Simulation summary

| Crystal | Symmetry | Case | Functional | Remark | Result | experiment |
|---|---|---|---|---|---|---|
| Sn2ZrS4Te2 | P-3m1 | -1.5% uniaxial strain along [11-20] | BEEF-vdW | - | DOS within ~0.2 eV of E_F 0.304 states/eV per atom | - |
| CsHgN3O6 | R3 | - | hybrid DFT (HSE06) | doubtful | hole effective mass m_h* harmonically averaged over directions 1.249 m₀ | - |
| C4H2N10O7 | Pc | at 6 GPa | rVV10 | - | volume per atom 9 Å³ per atom | C4H2N10O7 (Pc) at ambient pressure: volume = 10.80 Å³/atom (173 K, diffraction) |
| V4C2InSn | P-6m2 | - | hybrid DFT (HSE06) | - | computed bandgap energy 0.0 eV | - |
| V2Mn3Al | P4/mmm | - | PET-OMat-S (machine-learned potential) | - | frequency of the lowest Γ-point optical mode (negative values denote imaginary frequencies) 137.2 cm-1 | - |
| Lu2SbTe | Fd-3m | - | SCAN+rVV10 | - | DOS within ~0.4 eV of E_F 0.352 states/eV per atom | - |
| Mg2HfO4 | C2/m | - | CAM-B3LYP | - | onset of the high-absorption region (α ≥ 10/μm) 9.731 eV; 589 nm reflectivity 5.485 %; real part of the complex refractive index at 589 nm 1.612; extinction coefficient κ (λ = 589 nm) 0.000; real part of the complex refractive index at 193 nm 1.723; extinction coefficient κ (λ = 193 nm) 0.000 | - |
| alpha-B | - | +2.4% biaxial strain in the (11-20) plane | LMBJ | doubtful | electron effective mass m* 0.65 m₀ | unstrained B (β-rhombohedral, R-3m): electron mass = 4.5 m_e |
| BaCu2TiS4 | I222 | at 1.5 GPa | hybrid DFT (HSE06) | - | computed bandgap energy 1.6 eV | - |
| L12 PdCu3 | Pm-3m | - | OFR2 | - | computed bandgap energy 0.0 eV | PdCu3 (Fm-3m): band gap = 0 eV (a metal, no gap) |
| In2WBr6 | Fm-3m | - | DFT (r2SCAN) | - | computed bandgap energy 0.0 eV | - |
| MgZr8 | P6/mmm | - | DFT (PBEsol) | - | frequency of the lowest Γ-point optical mode (negative values denote imaginary frequencies) 73.75 cm-1 | - |
| In3N2Sb | P31m | +2% uniaxial strain along [0001] | DFT (PBEsol) | - | volume per atom 21 Å³ per atom | - |
| PdPtNi6 | P-6m2 | spins ferromagnetic | BLYP | - | total magnetic moment per atom 0.6 μ_B/atom | - |
| Hf5Al | P-62m | - | DFT-LDA | doubtful: it includes the strain energy of another functional's geometry | formation energy per atom -0.1 eV per atom | - |
| TiNi2Pt | P4/mmm | - | mBEEF | - | DOS within ~0.2 eV of E_F 0.261 states/eV per atom; average Fermi velocity 2.793 10⁵ m/s | - |